Simulation summary

crystal; symmetry; theory; remark; result
Gd2Te2Se; R-3m; HSE06; -; calculated energy gap 1.6 eV
Y8O12F2; Cm; HSE06; -; calculated energy gap 5.8 eV
Hf4AuTe8(01-12) surface; P-3m1; r2SCAN; perhaps lowered by a distortion; specific surface energy 0.1 J m⁻²
Al2FeTb; Cmcm; r2SCAN; -; "shear modulus 49 GPa; elastic modulus (E) 124 GPa"
AlCu2BSe4; I-4; HSE06; -; cell volume per atom 19 A^3/atom
Al2ZnMgGeTe3; Pc; derived from a search for surface states (r²SCAN); -; surface-to-bulk band gap ratio (semilocal DFT) 96 %
Ta3C2S2; P-3m1; r2SCAN; -; heat of formation -0.9 eV/atom
MnGeO4; Pnma; r²SCAN+rVV10; -; cell volume per atom 10 A^3/atom
EuAg3MgIr3S8O32; C2/m; HSEsol; -; heat of formation -1.4 eV/atom
Pt4YBa; R-3m; r2SCAN; -; cell volume per atom 20 A^3/atom
Pd3B(100) surface; P2_1/c; r2SCAN; -; specific surface energy 1.4 J m⁻²
Ca3(BO3)2; R-3c; an estimate of Ce³⁺'s light (PBEsol ΔSCF and a learned potential's force constants); -; "estimated Ce³⁺ Stokes shift 0.24 eV; predicted full width at half maximum of each of the two Ce³⁺ emission sub-bands at room temperature 198 meV"